DFT results

At the r2SCAN level, (H₃O)SbTe₃O₁₂ in R3m shows a calculated density of 4.64 g/cc, a formation energy ΔEcp relative to the most competing phases of -1 meV per atom and a cohesive energy of 3.71 eV atom⁻¹.
According to r2SCAN, Ce₂SbO₂ in P3̄m1 (remark: the magnetic order is undecided) has a maximum atomic magnetic moment μ_max of 0.67 μB, a magnetization of 0.16 T, a magnitude of the spin polarisation P at the Fermi energy of 84 % and an energy of the lowest non-ferromagnetic order relative to the ferromagnetic state of 1 meV per magnetic atom.
At the an estimate of Ce³⁺'s light (r2SCAN+U ΔSCF and a learned potential's force constants, scaled to measurement) level, La₂BeAl₂O₇ in P4̄2₁m shows an est. Ce(III) 5d-to-4f transition energy in emission of 3.19 eV.
At the r2SCAN level, the (10-1) surface of MnCoGe2 in P21 shows an E_vac − EF of 4.69 eV.
At the r2SCAN level, Os₃Se₈ in R3̄ shows an E_form of -0.17 eV atom⁻¹.
At the HSE06+D3 level, stibioclaudetite (SbAsO₃) shows a calculated electronic band gap of 4.46 eV.
At the r2SCAN+U level, La₄FeAl₃O₁₂ in R3̄c shows a maximum atomic magnetic moment μ_max of 3.98 μB, a magnetization of 0.00 T and an energy of the lowest non-ferromagnetic order relative to the ferromagnetic state of -1 meV per magnetic atom.
At the r2SCAN+rVV10 level, Ta₂₈HgTe₄Se₄ in I4/mmm shows a mean atomic volume of 19.7 Å³ per atom.
At the r2SCAN+rVV10 level, Bi₄In₂S₉ in P3̄c1 shows a magnetic moment per atom of 0.00 Bohr magnetons per atom.
At the r2SCAN+rVV10 level, the Rh₄GaGeAs₂(1 0 1̄) surface in Pm shows a surface formation energy of 1.73 J/m2.
According to HSE06, In6IrO12 in R-3 has a calculated minimum direct band gap of 1.91 eV.
According to PBEsol, Pd4In3Sn in R3 has a magnetic moment per atom of 0.00 Bohr magnetons per atom.
According to r2SCAN+rVV10, ThTe4 in P4/nbm has a B0 of 30 GPa.
According to r2SCAN, YNiAl₄ in Cmcm has a B0 of 100 GPa.
At the r2SCAN+rVV10 level, actinium bromide (AcBr₃) in P6₃/m shows a B0 of 30 GPa.
According to LDA, Pt₃Ge₂ in Pnma has an E_form of -0.46 eV atom⁻¹.
According to r2SCAN+rVV10, KBaTeF in P4/nmm has a magnetic moment per atom of 0.00 Bohr magnetons per atom.
At the r2SCAN level, NiPd₂Si₃ in Pnma shows a mean atomic volume of 13.8 Å³ per atom.
At the RPBE level, the CaYGa₂As₃(112̄0) surface in P3m1 shows an adsorption energy of atomic nitrogen at the GGA-RPBE level of 0.30 eV.
At the r2SCAN+rVV10 level, MgZn₈As₂Se₆ in Imm2 shows a mean atomic volume of 22.1 Å³ per atom.
According to PBEsol, Er₁₅Lu₄₈Si in P6̄m2 has a B0 of 50 GPa.
At the r2SCAN level, yttrium scandium gallium garnet (YSGG) shows an average surface energy γ_avg of the Wulff particle of 1.62 J/m2, a flatness of the crystal's equilibrium form of 1, a particle elongation (Gibbs–Wulff construction) of 1, a sphericity of the equilibrium crystal shape of 0.95 and a ΔEf (5 nm particle) of -3.105 eV atom⁻¹.
At the r2SCAN, against HSE06's band edges level, substitutional N on the O site in Zn₂Ga₂O₅ in R3m shows a defect donor level below the conduction band edge of 2.50 eV, a depth of the deepest CTL from the closest band edge of 0.83 eV, an energy of the defect's acceptor level (E_VBM = 0) of 2.17 eV, a classical carrier capture barrier ΔEb of 0.59 eV and an E_peak of the acceptor emission of 1.37 eV.
At the r2SCAN+rVV10 level, Sr₅Ta₆O₂₀ in P1̄ shows a B0 of 118 GPa.
At the r2SCAN+rVV10 level, YNiSi2 in Cmcm shows a mean atomic volume of 16.0 Å³ per atom.
According to r2SCAN, CdSc₈In₂₂TcS₄₈ in R3 has a mean atomic volume of 21.9 Å³ per atom.
At the r2SCAN level, CoNi2OsRhPt4 in I4mm shows an E_form of -0.08 eV atom⁻¹.
At the r2SCAN level, a neutral O vacancy in Sc₇Ga(AsO₄)₈ in I4̄2m shows a vacancy-induced change in total magnetic moment of 0.00 μB.
At the r2SCAN level, Nb₅Se₂S₂ in P4₂/n shows an E_form of -0.91 eV atom⁻¹.
At the r2SCAN level, LaTa3O9 in P21/m shows a mean atomic volume of 13.2 Å³ per atom. When LaTa3O9 (Pnma) is measured, the volume is 12.11 Å³/atom (diffraction).
At the PBEsol level, PrRuSi in P4/nmm shows a mean atomic volume of 20.3 Å³ per atom. Measurements on PrRuSi (P4/nmm) find a volume of 20.15 Å³/atom (diffraction).
At the r2SCAN+rVV10 level, Zr2NbTe3 in P-62m shows a calculated electronic band gap of 0.00 eV.